PBEsol gives NiAl2 (I4/mmm) (+6.75% shear strain between [001] and [100]) a N(E) within ~0.2 eV of E<sub>F</sub> of 0.286 states/eV per atom, an average Fermi velocity of 7.447 10⁵ m/s, an energy difference ΔE with respect to the unstrained lattice of 21.30 meV/atom and a shear stress component of 7.714 GPa.

GW (G0W0 from PBE) predicts that CuAu-ordered Al<sub>0.5</sub>Ga<sub>0.5</sub>N has a theoretical band gap E<sub>g</sub> of 3.8 eV.

PBE+U predicts that Rb3CoNiO4 (Cmcm) has a lattice parameter a of 6.339 Å, a unit-cell parameter b of 9.636 Å and a unit-cell parameter c of 10.89 Å.

MACE-MPA-0 (machine-learned potential) predicts that AlIn<sub>2</sub>PSb<sub>2</sub> (P3m1) has a ΔE<sub>f</sub> of -0.2 eV atom⁻¹.

PBEsol predicts that O<sub>5</sub>TaV (Cmmm) has an atomic volume of 17 A^3/atom. Experimentally, O5TaV (Pnma) has a volume of 16.19 Å³/atom (diffraction).

r2SCAN predicts that C<sub>4</sub>VZr<sub>3</sub> (Pm-3m) (biaxially strained by +2% in the (110) plane) has a N(E) within ~0.2 eV of E<sub>F</sub> of 0.335 states/eV per atom, an energy difference ΔE with respect to the unstrained lattice of 15.43 meV/atom and an average of the two in-plane principal stresses (tension taken as positive) of 9.886 GPa.

r2SCAN predicts that GeAlAsSe (P4/mmm) has a ΔE<sub>f</sub> of -0.2 eV atom⁻¹.

PBEsol gives CdO<sub>3</sub>Sn<sub>2</sub> (P2<sub>1</sub>/m) (in the PbSn<sub>2</sub>O<sub>3</sub> lattice) a N(E) within ~0.4 eV of E<sub>F</sub> of 0.156 states/eV per atom.

SevenNet-l3i5 (machine-learned potential) gives BF<sub>4</sub>InSe (F-43m) a minimum optical phonon frequency ω<sub>min</sub> at the Γ point (imaginary modes negative) of -81.57 cm⁻¹.

PBE predicts that TlAu3O2 (P-3m1) has a C<sub>44</sub> of 0.57 GPa.

PBEsol predicts that MnS (R-3m) (biaxially strained by -1.5% in the (10-10) plane) has a largest local magnetic moment (spin contribution) of 4.007 μB, an energy difference ΔE with respect to the unstrained lattice of 3.728 meV/atom and an average of the two in-plane principal stresses (tension taken as positive) of -2.397 GPa. In the lab, unstrained MnS (α, Fm-3m) shows an ordered moment of 5 μB (for Mn, low temperature, neutron diffraction).

r2SCAN+rVV10 predicts that Fe (Fm-3m) (non-spin-polarized) has an atomic volume of 10 A^3/atom. Experiment gives Fe (Fm-3m) a volume of 11.58 Å³/atom (diffraction).

SevenNet-l3i5 (machine-learned potential) predicts that NiRuSi<sub>4</sub> (P4/mmm) (biaxially strained by +1.5% in the (110) plane) (remark: doubtful: it relaxed to a cell whose proportions differ from the given one's by over 8%) has an energy difference ΔE with respect to the unstrained lattice of 2.359 meV/atom and an average of the two in-plane principal stresses (tension taken as positive) of 1.886 GPa.

SevenNet-l3i5+D3(BJ) (machine-learned potential) gives FeS<sub>2</sub>Se<sub>2</sub>Zr<sub>2</sub> (Cm) (+1% biaxial strain in (001), no Poisson relaxation) an energy difference ΔE with respect to the unstrained lattice of 1.864 meV/atom and an average of the two in-plane principal stresses (tension taken as positive) of 1.452 GPa.

HSE06@PBE predicts that Ta2O5 (Cmmm) (+1.6% biaxial strain in the (001) plane, other dimensions held) has a theoretical minimum direct band gap of 4.586 eV. Measurements on unstrained Ta2O5 (Amm2) find a band gap of 4.0 eV (powder, diffuse reflectance).

PBEsol gives K<sub>2</sub>O<sub>6</sub>SbTa (Fm-3m) an atomic volume of 13 A^3/atom.